Simulation summary

[LDA] rutile-structured TiO₂ with Al-for-Ti and F-for-O substitutions (1 and 1, respectively, per 8-f.u. supercell), fully strained (110) epilayer on RuO₂, lowest-energy configuration sampled, SG Cm, axes as in ideal rutile, a ≤ b (remark: not checked against measurements): lattice constant a = 4.448 Å, lattice constant b = 4.448 Å, lattice constant c = 3.077 Å, volume per formula unit = 30.43 Å³, largest deviation of a cell angle from 90° = 1.2 degrees
[r²SCAN] wurtzite Al0.67Sc0.33N with Y on 4.17% of the cation sites, stress-free, one quasi-random Al30Sc16Y2N48 cell (remark: not checked against measurements): lattice constant a = 3.297 Å, lattice constant c = 5.023 Å
[PBEsol] polar orthorhombic (Pca21) Hf0.5Zr0.5O2 with Ge on 6.25% of the cation sites, (111) film at 0% biaxial strain, one quasi-random Hf15Zr15Ge2O64 cell (remark: not checked against measurements): lattice constant a = 5.274 Å, lattice constant b = 5.006 Å, lattice constant c = 5.038 Å
[LDA] layered hexagonal (held flat) Al0.75Sc0.25N with B on 8.33% of the cation sites, stress-free, one quasi-random Al32Sc12B4N48 cell (remark: not checked against measurements): lattice constant a = 3.331 Å, lattice constant c = 4.277 Å
[PBEsol] rutile TiO₂/GeO₂ (001) superlattice, unstressed stack of alternating 3- and 3-cation-plane slabs, Amm2 space group, ideal rutile coordinate system with b ≥ a (remark: not checked against measurements): lattice constant a = 4.504 Å, lattice constant b = 4.504 Å, lattice constant c = 2.931 Å, volume per formula unit = 29.73 Å³, largest deviation of a cell angle from 90° = 0.3 degrees
[r2SCAN+rVV10] columnar-ordered La-substituted wurtzite AlN (La on 8.33% of cation sites, filled columns parallel to the c axis), Al₄₄La₄N₄₈ supercell, zero stress (remark: not checked against measurements): lattice constant a = 3.168 Å, lattice constant c = 5.101 Å
[RPBE] HgCd2 (I4/mmm): lattice constant a = 4.152 Å, lattice constant c = 8.946 Å; vs experiment: a = 3.965, c = 8.607 Å (MoSi2 type)
[PBEsol] hcp Pb (P6₃/mmc, No. 194) (remark: the lattice has imaginary phonons at 295 K in one or more functionals): lattice constant a = 3.467 Å, lattice constant c = 5.7391 Å; vs experiment: a = 3.48, c = 5.59 Å (diffraction)
[PBEsol] AlN (P63mc), wurtzite structure, under a constant hydrostatic tension of 2 GPa: lattice constant a = 3.124 Å, lattice constant c = 5.004 Å
[r²SCAN] Y-doped wurtzite Al₀.₇₅Sc₀.₂₅N with Y on 16.7% of cation sites, zero external stress, random alloy modelled by one Al₂₈Sc₁₂Y₈N₄₈ SQS (remark: not checked against measurements): lattice constant a = 3.354 Å, lattice constant c = 5.079 Å
[r²SCAN] filled Re3B-type V₃PN: lattice constant a = 3.0991 Å, lattice constant b = 9.656 Å, lattice constant c = 7.3368 Å
[r2SCAN+rVV10] bulk rutile IrO2, at zero stress (remark: not checked against measurements): lattice constant a = 4.493 Å, lattice constant c = 3.176 Å
[LDA] La-doped layered hexagonal Al₀.₇₅Sc₀.₂₅N (16.7% of cation sites, layers held flat), in-plane lattice fixed to that of wurtzite (0001) at 0% biaxial strain, one Al₂₈Sc₁₂La₈N₄₈ special quasirandom structure (remark: not checked against measurements): lattice constant a = 3.340 Å, lattice constant c = 4.764 Å
[LDA] Zn+Hf co-substituted AlN in the zinc blende structure (cation site fractions: Zn 8.33%, Hf 8.33%), zero external stress, random alloy modelled by one Al₄₀Zn₄Hf₄N₄₈ SQS (remark: not checked against measurements): lattice constant a = 4.402 Å
[PBEsol] anatase TiO₂ with 1 Ti replaced by Si in a supercell of 8 formula units, P4̄2m, cell relaxed at zero pressure, axes as in ideal anatase with a ≤ b (remark: not checked against measurements): lattice constant a = 3.728 Å, lattice constant b = 3.728 Å, lattice constant c = 9.486 Å, volume per formula unit = 32.97 Å³
[r²SCAN] Li+Nb co-substituted GaN in the zinc blende structure (cation site fractions: Li 12.5%, Nb 12.5%), zero external stress, random alloy modelled by one Ga₃₆Li₆Nb₆N₄₈ SQS (remark: not checked against measurements): lattice constant a = 4.550 Å
[r²SCAN] Y,Ge-codoped polar orthorhombic (Pca2_1) Hf₀.₅Zr₀.₅O₂ with Y on 6.25% and Ge on 3.12% of the cation sites and compensating vacancies on 1.56% of the O sites, zero external stress, random alloy modelled by one Zr₁₅Hf₁₄Y₂GeO₆₃ SQS (remark: not checked against measurements): lattice constant a = 5.272 Å, lattice constant b = 5.069 Å, lattice constant c = 5.102 Å
[r2SCAN+rVV10] AlN (wurtzite), Mg content 8.33% and Ti content 8.33% of cation sites, (0001) film, equibiaxial strain +2%, one SQS realization, cell contents Al₄₀Mg₄Ti₄N₄₈ (remark: not checked against measurements): lattice constant a = 3.210 Å, lattice constant c = 4.899 Å
[RPBE] tetragonal Ag₂CaGe₂ (I4/mmm, No. 139): lattice constant a = 4.4335 Å, lattice constant c = 11.0872 Å; vs experiment: a = 4.33, c = 10.93 Å (ThCr2Si2 type)
[LDA] layered hexagonal GaN kept flat, O substituting on 12.5% of the anion sites, with vacancies on 4.17% of the cation sites compensating, Ga₄₆N₄₂O₆ supercell, zero stress (remark: not checked against measurements): lattice constant a = 3.282 Å, lattice constant c = 4.617 Å
[PBEsol] In-doped layered hexagonal AlN (8.33% of cation sites, layers held flat), in-plane lattice fixed to that of wurtzite (0001) at 0% biaxial strain, one Al₄₄In₄N₄₈ special quasirandom structure (remark: not checked against measurements): lattice constant a = 3.146 Å, lattice constant c = 4.526 Å
[HSE06] La/Nb co-substituted Pca2₁ ZrO₂ (La on 3.12% of cation sites, Nb on 3.12% of cation sites), zero external stress, random alloy modelled by one Zr₃₀LaNbO₆₄ SQS (remark: not checked against measurements): lattice constant a = 5.285 Å, lattice constant b = 5.073 Å, lattice constant c = 5.100 Å
[r²SCAN] Zr2Cu (I4/mmm) (remark: the lattice has imaginary phonons at 295 K in one or more functionals): lattice constant a = 3.219 Å, lattice constant c = 11.192 Å; vs experiment: a = 3.22, c = 11.183 Å (diffraction)
[LDA] GaN (wurtzite), Sr content 4.17% and Zr content 4.17% of cation sites, zero external stress, random alloy modelled by one Ga₄₄Sr₂Zr₂N₄₈ SQS (remark: not checked against measurements): lattice constant a = 3.203 Å, lattice constant c = 5.179 Å